Calculated properties

When GaInSb₂ (No. 156) (-2% uniaxial strain along [1-100]) is calculated with DFT-PBE, the volume is 32.9 A^3/atom.
In the lab, unstrained CoSi2 (Fm-3m) shows a volume of 12.87 Å³/atom (diffraction). When fluorite-type CoSi2 (Fm-3m) (-1% biaxial strain in the (001) plane) is calculated with GFN1-xTB (tight binding), the volume is 13.6 A^3/atom.
When WTiO4 (Cmmm) (+2% uniaxial strain along [001]) is calculated with DFT-PBE, the volume is 11.2 A^3/atom.
We ran SevenNet-0 (machine-learned potential) on Li₂NbOsSe₆ (No. 146) and found that its volume is 20.9 A^3/atom.
When Ta2Mo2Se7Te (P3m1) is calculated with PBE+D3(BJ), the volume is 21.1 A^3/atom.
We ran Tersoff (force field) on CSi₃ (No. 156) (+2.4% biaxial strain in the (0001) plane) and found that its volume is 15.5 A^3/atom.
We ran PET-MAD-S 1.6 (machine-learned potential) on O₄SiTi (No. 216) and found that its volume is 20.4 A^3/atom.
When Al₂PSb (No. 156) is calculated with DFT-PBEsol, the volume is 24.6 A^3/atom.